First-principles data

Compound; Symmetry; Case; Functional; Remark; Result; observed
Ag2ZnSnS4; P-42m; ordering with P-42m symmetry, 33% of pairs unlike; GGA-PBEsol; -; V/N 23 Å3/atom; -
CuPS3; P42/mnm; -; r2SCAN meta-GGA; -; directionally averaged hole effective mass (harmonic mean) 1.305 m_0; -
HfAu4Zn; C2/m; -; MACE-MPA-0 (machine-learned potential); -; ΔE_f -0.4 eV/atom; -
Mg2Ga2O2Se3; P-3m1; -; rev-vdW-DF2; -; lowest zone-center optical phonon frequency (negative if imaginary) 34.29 cm^-1; -
SnPt2SeS2; C2/m; -; HSE06 hybrid DFT; -; ΔE_f -0.5 eV/atom; -
C3H9ClSi; P21/m; at 1 GPa; DD-RSH-CAM; -; theoretical energy gap 9.8 eV; -
Nb6IrCo; I4/mmm; on the lattice of V6IrCo; r2SCAN meta-GGA; -; electronic density of states near the Fermi level (within about 0.2 eV) 0.734 states/eV per atom; -
HfSnTe4; Cmc21; -; rev-vdW-DF2; -; V/N 31 Å3/atom; -
Ruddlesden-Popper Sr2TiO4; I4/mmm; -; r2SCAN meta-GGA; doubtful; m_e* 0.65 m_0; -
Ba6Ni5Se15; R32; -; HSE06 hybrid DFT; doubtful: a missing or small moment may come from starting with too little spin, or none; theoretical energy gap 0.0 eV; -
TaCrAl6; P4/mmm; -; PET-OMat-S (machine-learned potential); -; ΔE_f -0.2 eV/atom; -
Fe3Pd; Pmmn; -; EAM (force field); -; V/N 13 Å3/atom; Fe3Pd (Pm-3m): volume 13.91 Å³/atom (diffraction)
NbZn2Sn; P4/mmm; -; GGA-PBEsol; -; "electronic density of states near the Fermi level (within about 0.2 eV) 0.617 states/eV per atom; mean magnitude of the group velocity on the Fermi surface 4.798 10⁵ m/s; Hill-averaged shear modulus G_H 48.11 GPa; Young's modulus (Voigt–Reuss–Hill average) 128.0 GPa; stiffness matrix element C11 165.9 GPa; stiffness matrix element C12 133.5 GPa"; -
willemite-II Si3N4; -; -; PBE0@PBE; -; theoretical energy gap 6.2 eV; Si3N4 (amorphous): band gap 5.0 eV (298 K)
Zr5Ni4Al; P4/m; under uniaxial strain of -1.6% in the [110] direction; DFT-LDA; -; electronic density of states near the Fermi level (within about 0.2 eV) 0.722 states/eV per atom; -
Cu2CoGaSe4; Fmm2; spins 120° spiral; AM05; -; net magnetic moment μ 0.0 μB/atom; -
Cs2LiRuC6N6; Fm-3m; -; MS1; -; theoretical energy gap 0.0 eV; -
C5H12N2S; P21/c; P = 2 GPa; DFT-LDA; doubtful; m_e* 3.33 m_0; -
C7H6ClNO2; P-1; P = 1.5 GPa; HSE06+D3; -; "maximum distance from H to its first-shell neighbors 1.087 Å; volumetric change -9.314 %"; -
AgNaIn2Te4; I-42m; lattice parameters set to AgCuIn2Te4 values; r2SCAN meta-GGA; -; median photon energy hν for optical transitions 4.473 eV; -
Fe7Ir; P4/mmm; -; HSE06 hybrid DFT; -; ΔE_f -0.2 eV/atom; -
PbO2; I41/amd; -; r2SCAN meta-GGA; -; total energy with respect to the rutile-type structure 77.40 meV atom⁻¹; -
InGa4AlAs6; Pmm2; -; r2SCAN meta-GGA; -; "directionally averaged hole effective mass (harmonic mean) 0.145 m_0; median photon energy hν for optical transitions 4.331 eV"; -
Cd8S5Se2Te; P3m1; -; sX-LDA; -; theoretical minimum vertical band gap 0.253 eV; -